Formula, Symmetry, System, Functional, Volume [Å³/atom], experimental value
Al4N3P, Pm, +3% biaxial strain in the (001) plane, PBEsol, 13, -
beta-TiAl2O5, Cmcm, -, r2SCAN+rVV10, 10, -
tetragonal WVZr, P4/nmm, -, HSE06, 17, -
hexagonal AgKF2, P6_3/mmc, -, r2SCAN+D4, 16, -
cubic Co4V4SiGe3, P-43m, -, PBEsol, 13, -
orthorhombic NaBO2, Cmc2_1, -, vdW-DF3-opt2, 13, NaBO2 (R-3c): volume 11.08 Å³/atom (diffraction)
Sr2TeBr2, R-3m, +1.5% uniaxial strain along [0001], rVV10, 37, -
MgZnO2, P4/mmm, -1.5% uniaxial strain along [110], LDA, 9, -
anti-CdI2-type Ti2O, P-3m1, -, MS-B86bl, 12, -
tetragonal TiSb2, I4/mmm, -, HSE06, 21, "TiSb2 (I4/mcm): volume 21.51 Å³/atom (293 K, diffraction)"
orthorhombic Ni5Mn, Cmmm, -, r2SCAN+rVV10, 11, -
TiPtNiZn, I-4m2, -, r2SCAN, 14, -
trigonal Zr2SSeTe2, P3m1, pressure: 1.5 GPa, rVV10, 27, -
trigonal Ti2Hf2As, P-3m1, -, r2SCAN, 20, -
Ir3Zn, Cmmm, -, PBEsol, 14, -
tetragonal RuY2Si, P4/mmm, -, PBEsol, 20, -
orthorhombic CdCuKS2, Cmme, -, PET-OMAD-S (machine-learned potential), 24, -
hexagonal GaV4CdC2, P-6m2, -, N12, 12, -
orthorhombic As2Te2Se, Immm, -, PBEsol, 26, -
Ta2MoPt, Fm-3m, -, r2SCAN, 17, -
RbKAuBi, P21/m, -, BEEF-vdW, 41, -
monoclinic HgSb2Se2Cl2, C2/m, (001) in-plane biaxial strain of +1.6%, optB88-vdW, 28, -
rhombohedral SiBr3, R-3, pressure: 1 GPa, HSE06+D3, 32, "SiBr3 (C2/m) at ambient pressure: volume 33.76 Å³/atom (173 K, diffraction)"
GaN, -, (10-10) in-plane biaxial strain of +3%, GFN1-xTB (tight binding), 13, unstrained GaN (P63mc): volume 11.52 Å³/atom (diffraction)